DFT (r2SCAN) run on Ba3LaHf2Zr2O12 (R-3) finished: net magnetization = 0.0 Bohr magnetons per atom
r²SCAN+rVV10 run on Pt3SnBi2 (P6_3/mmc), neutral point defect V_Pt, Pt-rich finished: E_form = 0.5 eV
r²SCAN+rVV10 run on (CO2)3(BCl3) (P1) finished: G-modulus = 2 GPa, Young's modulus = 7 GPa
r²SCAN+rVV10 run on BAs (R3m) finished: volume per atom = 14 A^3/atom; vs measured: BAs (F-43m): volume 13.63 Å³/atom (diffraction)
DFT (r2SCAN) run on BiSc2GaAl4O12 (Pmmn), no spin finished: calculated density = 5.74 g cm⁻³, cohesion energy = 6.05 eV atom⁻¹
DFT (r2SCAN) run on Y6Mg3O2N2H2Se6(1-22) surface (P-1) finished: ionization potential = 5.1 eV
DFT (r2SCAN) run on Co2Pt2N (I4/mmm) finished: calculated density = 14.54 g cm⁻³, formation energy with respect to competing phases = 231 meV per atom, cohesion energy = 5.00 eV atom⁻¹, D(EF) = 0.51 per eV per atom
DFT (r2SCAN) run on RbYTeSe (R3m) finished: calculated density = 4.65 g cm⁻³, formation energy with respect to competing phases = 15 meV per atom, cohesion energy = 4.25 eV atom⁻¹
DFT (r2SCAN) run on KAl11O17 (P6_3/mmc) finished: volume per atom = 11 A^3/atom
r²SCAN+rVV10 run on Ba3SnSe3S (R3m) finished: Eb (hydrogenic donor) = 24.7 meV, donor Bohr radius = 21.4 angstrom, effective static dielectric constant seen by a point charge = 13.6
r²SCAN+rVV10 run on Cs4Zr5O12(0001) surface (R-3m) finished: ionization potential = 4.2 eV
DFT (r2SCAN) run on YTiNb2S6 (P6_322) finished: volume per atom = 20 A^3/atom
r²SCAN+rVV10 run on Sb3AsTe2 (P-3m1) finished: average surface energy γ_avg of the Wulff particle = 0.35 J m⁻², percentage of total facet area from the dominant form in the equilibrium morphology = 42 %, particle flatness (Wulff model) = 2, degree of elongation of the equilibrium particle shape = 1, particle sphericity from the Wulff construction = 0.86, nanoparticle formation energy (size 5 nm) = 0.043 eV atom⁻¹
DFT (r2SCAN) run on AgHF2(201) surface (Pa-3) (remark: perhaps lowered by a distortion) finished: surface energy σ = 0.2 J m⁻²
r²SCAN+rVV10 run on ordered Cs0.5K0.5Au (Pmmn) finished: formation enthalpy = -0.3 eV atom⁻¹
r²SCAN+rVV10 run on NaLu2CuSe4(10-17) surface (R3m) finished: surface energy σ = 0.6 J m⁻²
hybrid DFT (HSE06) run on NaCoF3 (Pnma) finished: net magnetization = 0.0 Bohr magnetons per atom
HSE06+D3 run on Cd(OH)Cl (P-3m1) finished: volume per atom = 15 A^3/atom; vs measured: Cd(OH)Cl (P63mc): volume 14.87 Å³/atom (diffraction)
DFT (r2SCAN) run on NdTaO4 (P2_1/c) finished: bulk modulus B = 153 GPa
DFT (r2SCAN) run on TiW2N3 (P-62c) finished: formation enthalpy = -0.9 eV atom⁻¹
DFT (r2SCAN) run on Mg2SnSiN4(010) surface (Pc) finished: surface energy σ = 2.0 J m⁻²
DD-r²SCANH with spin-orbit coupling run on NaGeB3 (Amm2) finished: energy by which the lowest direct gap exceeds the band gap with the DD-r2SCANH functional = 0.00 eV
DFT (r2SCAN) run on CsRh6Al4As2 (P4/mmm) finished: bulk modulus B = 79 GPa
DFT (r2SCAN) run on KNb3O8 (Cmcm) finished: G-modulus = 26 GPa, Young's modulus = 68 GPa
rev-vdW-DF2 run on Bi2S3 (P6_3mc) finished: formation enthalpy = -0.4 eV atom⁻¹; vs measured: Bi2S3 (orthorhombic, Pnma): formation enthalpy -143.1 kJ/mol (298 K)
RPBE run on Fe2Al3(001) surface (I4/mmm) (remark: on (001), next to Al and Fe) finished: dissociative chemisorption energy of N2 with fragments on neighbouring sites at the RPBE level = 0.02 eV
RPBE run on CsNi12N4 (P4/mmm), (001) surface finished: DFT (RPBE) adsorption energy for H* = -0.02 eV
DFT (r2SCAN) run on YCo5 (P6/mmm), (21-32) surface finished: surface energy σ = 2.1 J m⁻²
DFT (r2SCAN) run on Li2ZnF4(001) surface (P4_122) (remark: may be polar) finished: surface energy σ = 1.0 J m⁻²
learned potential, on a structure that it relaxed and DFT didn't run on Rh2NbSn(112) surface (I4/mmm) finished: adsorption energy of CO predicted by a machine-learned interatomic potential on its own optimized structure, with no DFT optimization = -1.42 eV
DFT (r2SCAN) run on La3OsIr2In3(10-10) surface (P-62m) (remark: on (10−10), nearest to Ir and La) finished: final-state energy for CH4 dissociation onto adjacent sites (r2SCAN) = -0.13 eV
hybrid DFT (HSE06) run on ZnTe finished: calculated minimum direct band gap = 2.32 eV, calculated SOC-corrected band gap = 2.02 eV; vs measured: band gap 2.26 eV (bulk), band gap 2.25 eV (cubic, 300 K)